Calculated properties

YTa3N6 (space group P21/m, #11) by r2SCAN, harmonic => lowest zone-center optical phonon frequency from r2SCAN (imaginary modes shown as negative) 2 cm-1, frequency of the top phonon branch at Γ at the r2SCAN level, ignoring LO-TO splitting 808 cm-1, min. cell-doubling phonon freq. (r2SCAN, imaginary as negative) -17 cm-1, r2SCAN most negative phonon frequency (0 if no imaginary modes) -17 cm-1, maximum phonon wavenumber at the r2SCAN level 809 cm-1
RuSn (space group Pm-3m), (100) surface by r2SCAN meta-GGA => surface formation energy 1.34 J/m2
BaMn2V2O8 (space group I41/acd, #142) by r2SCAN+U => highest magnetic moment on any atom 4.15 Bohr magnetons, magnetic polarization J 0.00 T, E(lowest non-FM order) − E(FM) -42 meV per magnetic atom
LiCuSe2 (space group P21/c, #14) by HSE06 hybrid DFT => calculated bandgap energy 1.34 eV
BiMn2O5 (space group Pbam, #55) by r2SCAN meta-GGA => V/N 11.6 A^3/atom; vs expt.: volume = 11.59 Å³/atom (diffraction)
(1 0 2)-oriented ottemannite Sn2S3 surface (space group Pnma, #62) by r2SCAN+rVV10 => surface formation energy 0.31 J/m2
Sr8As5I (space group I-4, #82) by r2SCAN+rVV10 => B0 38 GPa
(0 0 1)-oriented HfTeSe surface (space group P21/m, #11) by r2SCAN+rVV10 => ionization potential (IP) 5.05 eV
Mg2ZnTe3 (space group Cc, #9) by optB86b-vdW => ΔHf -0.71 eV per atom
Ti4InC2 (space group Cmcm) by r2SCAN meta-GGA => calculated bandgap energy 0.00 eV
MoBe8Sn4Si3As16 (space group I-4, #82) by HSEsol => highest magnetic moment on any atom 1.35 Bohr magnetons, magnetic polarization J 0.04 T
(11-20)-oriented Mn3FeS6 surface (space group R-3, #148) by r2SCAN+rVV10 => surface formation energy 0.70 J/m2